First-principles data

Q: What does PET-OMat-S (machine-learned potential) give for rhombohedral AlCu2RhSc4 (R-3m)?
A: The formation energy from the elements is -0.51 eV/atom.

Q: What does DFT (PBEsol) give for TaW2Pt (Fm-3m)?
A: The lowest zone-centre optic mode frequency (negative when imaginary) is 71.20 cm-1.

Q: What does DFT (r2SCAN) give for orthorhombic CrTiV (Imma)?
A: The elastic Debye temperature θD is 430.0 K.

Task: estimate the DFT (PBEsol) result for orthorhombic FeV6W (Amm2) (+1% isotropic strain within the (001) plane).
Answer: density of states N(E) averaged over approximately EF ± 0.2 eV 1.047 states/eV per atom, strain energy 2.089 meV per atom and average in-plane stress (σxx + σyy)/2 (tensile > 0) 2.668 GPa

Q: What does hybrid DFT (HSE06) give for rutile O2V (+1.12% [110]/[001] shear strain)?
A: The magnetic moment per atom is 0.33 μ_B/atom.

Q: What does DFT (r2SCAN) give for Zn2N (P42/mnm) (remark: doubtful: two programs disagree under PBEsol)?
A: The optical constant n at 589 nm is 1.872, the k at 589 nm is 0.892 and the k at 193 nm is 1.702.

Q: What does hybrid DFT (HSE06) give for monoclinic NiSbSe4 (C2/m) (pressurized to 0.5 GPa)?
A: The computed energy gap is 0.00 eV.

Task: estimate the TASK result for rhombohedral Br6PdSr (R-3) (remark: doubtful).
Answer: hole effective mass mh* harmonically averaged over directions 3.586 m0

In the lab, AuSn (P63/mmc) shows a volume of 22.35 Å³/atom (diffraction).
Task: estimate the hybrid DFT (HSE06) result for δ-AuSn (P63/mmc).
Answer: atomic volume 23.0 A^3/atom

Q: What does r²SCAN+rVV10 give for monoclinic Co2Ti5 (C2/c)?
A: The atomic volume is 15.1 A^3/atom.

Q: What does MACE-MPA-0 (machine-learned potential) give for tetragonal Br3CsCu (I4/mmm) (uniaxial strain ε = +2.4% along [001])?
A: The strain energy is 0.998 meV per atom and the σ_uniaxial (tensile > 0) is 0.376 GPa.

Measurements on AlCuSe2 (I-42d) find a band gap of 2.67 eV (direct).
Task: estimate the hybrid DFT (HSE06) result for orthorhombic AlCuSe2 (Pmn21).
Answer: computed energy gap 0.86 eV

Q: What does HISS give for Nb3VS10 (Pm)?
A: The effective mass of electrons is 0.89 m0.

Task: estimate the hybrid DFT (HSE06) result for tetragonal Al2Y3 (P4/mmm) (pressurized to 6 GPa).
Answer: computed energy gap 0.00 eV

Task: estimate the DFT (PBEsol) result for monoclinic Si4TiWZr2 (Pm) (+2.25% biaxial strain in (001), no Poisson relaxation).
Answer: density of states N(E) averaged over approximately EF ± 0.2 eV 0.605 states/eV per atom, strain energy 18.68 meV per atom and average in-plane stress (σxx + σyy)/2 (tensile > 0) 8.026 GPa

Q: What does PET-OMat-S (machine-learned potential) give for hexagonal Ge2Mg4PdRh (P-6m2)?
A: The elastic stiffness coefficient c44 is 44.43 GPa, the Poisson's ratio νH in the Hill approximation is 0.259, the longitudinal wave velocity of the polycrystalline aggregate is 5.267 km/s, the transverse acoustic velocity vT in polycrystalline form is 3.004 km/s and the elastic Debye temperature θD is 379.8 K.

Q: What does DFT (r2SCAN) give for Sr3Y4O9 (R3)?
A: The formation energy from the elements is -3.54 eV/atom.

Task: estimate the DFT (r2SCAN) result for monoclinic Ba2Cr2Cu2S5Te (Pm).
Answer: incompressibility 58 GPa

Q: What does DFT (PBE) give for Sc4Fe7P2 (Pbam)?
A: The formation energy from the elements is -0.41 eV/atom.

Task: estimate the hybrid DFT (HSE06) result for AgAlGeS4 (C2).
Answer: median ħω of optical transitions 7.212 eV

Task: estimate the MS1 result for rhombohedral Lu2S3 (R-3m) (+2% biaxial strain in (0001), no Poisson relaxation).
Answer: effective mass of electrons 0.66 m0

Task: estimate the DFT (PBEsol) result for YAP (AlO3Y) (+3% biaxial strain in (100), no Poisson relaxation).
Answer: effective mass of electrons 1.44 m0

Experimentally, BrCN (Pmmn) has a formation enthalpy of 33.58 kcal/mol (298 K).
Task: estimate the N12 result for tetragonal BrCN (I4mm) (remark: doubtful: it includes the strain energy of another functional's geometry).
Answer: formation energy from the elements 0.45 eV/atom

Q: What does PET-OMAD-S (machine-learned potential) give for orthorhombic CdHg4SeTe4 (Imm2)?
A: The lowest zone-centre optic mode frequency (negative when imaginary) is 13.11 cm-1.

Task: estimate the HSE06+D3(BJ) result for triclinic C11H7AuIN (P-1) (pressurized to 8 GPa).
Answer: computed smallest valence-to-conduction band gap at the same k-point 2.775 eV

Q: What does DFT (r2SCAN) give for trigonal AsIn2P (P3m1)?
A: The elastic Debye temperature θD is 272.3 K.

Q: What does PET-MAD-S 1.6 (machine-learned potential) give for trigonal Au2ScSn2Y (P3m1)?
A: The elastic stiffness coefficient c44 is 46.96 GPa, the Poisson's ratio νH in the Hill approximation is 0.282, the longitudinal wave velocity of the polycrystalline aggregate is 3.833 km/s, the transverse acoustic velocity vT in polycrystalline form is 2.111 km/s and the elastic Debye temperature θD is 248.0 K.

Q: What does DFT (PBEsol) give for Zr3Cr2C2N3 (I4mm)?
A: The magnetic moment per atom is 0.49 μ_B/atom.

Q: What does evGW0@PBEsol give for orthorhombic MoO8V2 (Cmm2)?
A: The computed energy gap is 2.44 eV.

Task: estimate the EAM (force field) result for rhombohedral AgCu7 (R-3m).
Answer: Hill shear modulus 27.45 GPa, Young's modulus E in the Hill approximation 76.51 GPa, elastic stiffness coefficient c11 156.1 GPa, elastic stiffness coefficient c12 93.97 GPa, elastic stiffness coefficient c13 89.20 GPa and elastic stiffness coefficient c33 236.1 GPa

Q: What does HSE06+D3 give for rhombohedral AsBrC (R3m) (-1.5% isotropic strain within the (0001) plane)?
A: The computed smallest valence-to-conduction band gap at the same k-point is 4.078 eV and the hole effective mass mh* harmonically averaged over directions is 1.262 m0.

Task: estimate the DFT (r2SCAN) result for hexagonal CoMg2Sn (P63/mmc) (+0.5% isotropic strain within the (0001) plane).
Answer: atomic volume 18.1 A^3/atom